Simulation summary

When ordered In0.2Ga0.2Al0.6P (Imm2) (+1% biaxial strain in the (001) plane, other dimensions held) is calculated with HSE06, the calculated E$_{g}$ is 2.30 eV. When NaCd$_{2}$InSe$_{3}$S (Cm) is calculated with mTASK, the calculated E$_{g}$ is 2.78 eV. When FePdRhGe (F$\bar{4}$3m) is calculated with r2SCAN, the calculated E$_{g}$ is 0.00 eV. We ran LDA on SnGe$_{2}$STe$_{2}$ (P3m1) (under 2 GPa pressure) and found that its calculated E$_{g}$ is 0.43 eV. When Ga$_{2}$AlNSb$_{2}$ (I$\bar{4}$m2) is calculated with LDA, the calculated E$_{g}$ is 0.00 eV. When loellingite iron diarsenide is calculated with HSEsol (remark: doubtful: the k-points may have missed a band edge, or a crossing of bands), the calculated E$_{g}$ is 1.22 eV. When FeAs2 (Pnnm) is measured, the band gap is 0.2 eV (marcasite, single crystal, electrical resistivity). When LiBaGaBi2 (I-4m2) is calculated with HSE06, the calculated E$_{g}$ is 0.00 eV. When ZrNbN$_{2}$ (P4/mmm) is calculated with HSE06, the calculated E$_{g}$ is 0.00 eV. When rhombohedral KScC2O6 (R-3) is calculated with HSE06, the calculated E$_{g}$ is 5.83 eV. We ran HSE06 on WMo$_{2}$STe$_{4}$Se (Cm) and found that its calculated E$_{g}$ is 1.34 eV. We ran HSE06 on NaIn$_{2}$GaI$_{4}$ (P2/m) (+1.5% uniaxial deformation along [001]) and found that its calculated E$_{g}$ is 1.84 eV. When Ba$_{2}$LaNbO$_{6}$ (R$\bar{3}$) is calculated with HSE06, the calculated E$_{g}$ is 4.68 eV. We ran SG4 on Cu$_{10}$SnGe (C2/m) (under 3 GPa pressure) and found that its calculated E$_{g}$ is 0.00 eV. When YCo$_{2}$P$_{2}$ (Fmmm) is calculated with LDA, the calculated E$_{g}$ is 0.00 eV. When Hg$_{2}$InAlI$_{4}$ (P1) is calculated with HSE06, the calculated E$_{g}$ is 1.87 eV. When CdZn$_{3}$Se$_{4}$ (R3m) is calculated with r2SCAN, the calculated E$_{g}$ is 1.37 eV. Measurements on CdZn3Se4 (alloy, F-43m) find a band gap of 2.46 eV (film, 15 K, photoluminescence). When KCoO2 (P4/nmm) (-2% biaxial strain in the (001) plane) is calculated with B3LYP (remark: not the ground state), the calculated E$_{g}$ is 2.77 eV. We ran DD-r²SCANH on CaIrO3-type magnesium metasilicate and found that its calculated E$_{g}$ is 9.08 eV. Measurements on MgSiO3 (enstatite, Pbca) find a band gap of 8.8 eV (300 K, normal-incidence specular reflectance). We ran r²SCAN+D3(BJ) on monoclinic LiAlSe2O8 (C2/m) and found that its calculated E$_{g}$ is 3.85 eV. We ran r²SCAN0 on CsCu3S2 (C2/m) (on the lattice of TlCu3S2) and found that its calculated E$_{g}$ is 2.73 eV. We ran HISS on SrCuO$_{6}$I (P312) (+1.5% uniaxial deformation along [1$\bar{1}$00]) and found that its calculated E$_{g}$ is 3.41 eV. When LaAgZnGa$_{2}$ (I$\bar{4}$m2) is calculated with r²SCAN+D3(BJ)-ATM, the calculated E$_{g}$ is 0.00 eV. We ran HSE06 on wurtzite gallium phosphide (P6$_{3}$mc) (+1.6% uniaxial deformation along [11$\bar{2}$0], cell otherwise fixed) and found that its calculated E$_{g}$ is 2.02 eV. In the lab, GaP (P63mc) shows a band gap of 2.19 eV (nanostructure, film, 10 K, photoluminescence excitation). We ran HISS on Co$_{2}$Sn$_{3}$ (P$\bar{3}$m1) (using the Co$_{2}$In$_{3}$ cell parameters) and found that its calculated E$_{g}$ is 0.00 eV. We ran HSE06 on NaScAg$_{2}$Cl$_{6}$ (R3) (+1.5% (0001) biaxial strain, out-of-plane dimension fixed) and found that its calculated E$_{g}$ is 4.42 eV. We ran HSE06 on cerium oxyselenide (Ce$_{2}$O$_{2}$Se) (P$\bar{3}$m1) (using the Ce$_{2}$O$_{2}$S cell parameters) (remark: doubtful) and found that its calculated E$_{g}$ is 1.92 eV. We ran r2SCAN on full-Heusler CrCo$_{2}$Al (+2% (001) biaxial strain, out-of-plane dimension fixed) and found that its calculated E$_{g}$ is 0.00 eV. As measured, unstrained CrCo2Al (L2_1, Fm-3m) has a band gap of 0 eV (metallic, no gap). When MgTi5 (P-6m2) (at 10 GPa) is calculated with OFR2, the calculated E$_{g}$ is 0.00 eV. When NaCaCdInBr6 (R3) is calculated with HSE06, the calculated E$_{g}$ is 3.19 eV. We ran PBEsol on indium vanadate (InVO$_{4}$) (F$\bar{4}$3m) and found that its calculated E$_{g}$ is 3.73 eV. We ran PBEsol on Ba$_{2}$Ca$_{2}$As$_{2}$O (I4/mmm) and found that its calculated E$_{g}$ is 0.37 eV. When Ca$_{2}$MgGa$_{3}$ (R$\bar{3}$m) is calculated with vdW-DF3-opt1, the calculated E$_{g}$ is 0.00 eV.